First-principles data

- MoAlB MAB phase: PBE shear elastic modulus 141 GPa, Young modulus 346 GPa; vs experiment: shear modulus = 151.2 GPa (layered orthorhombic MoAlB, ceramic, 300 K, resonant ultrasound spectroscopy), Young's modulus = 372.9 GPa (layered orthorhombic MoAlB, ceramic, 300 K, resonant ultrasound spectroscopy)
- K3AuSe2 (R-3c): r2SCAN+rVV10 shear elastic modulus 8.4 GPa, Young modulus 22.2 GPa
- Pa2OsAs (R-3m): r2SCAN shear elastic modulus 35.6 GPa, Young modulus 97.7 GPa
- GdZn (Pm-3m): r2SCAN shear elastic modulus 32.3 GPa, Young modulus 82 GPa
- Pt2P (I4/mmm): PBE shear elastic modulus 53 GPa, Young modulus 145 GPa
- Rb2NaMn3F12 (P-1): r2SCAN+U shear elastic modulus 20 GPa, Young modulus 50 GPa
- NaAgSe (Fddd), no spin: r2SCAN+rVV10 shear elastic modulus 6 GPa, Young modulus 16 GPa
- Mn2CuBe6 (P-3m1): r2SCAN shear elastic modulus 136 GPa, Young modulus 294 GPa